{"compound": "VZrSi", "space_group": "P4/nmm, No. 129", "method": "r²SCAN", "V/N [Å³/atom]": 16.3, "experimental value": "volume = 16.41 Å³/atom (diffraction)"}
{"compound": "CuC10N2H6Br6", "space_group": "P-1, No. 2", "method": "r2SCAN+rVV10", "copper 3d occupation number per atom": 9.4, "centre of gravity of the occupied Cu 3d states with respect to the top of the valence band [eV]": -2.49, "carbon 2p occupation number per atom": 2.7, "centre of gravity of the occupied C 2p states with respect to the top of the valence band [eV]": -5.82, "nitrogen 2p occupation number per atom": 3.5, "centre of gravity of the occupied N 2p states with respect to the top of the valence band [eV]": -5.89}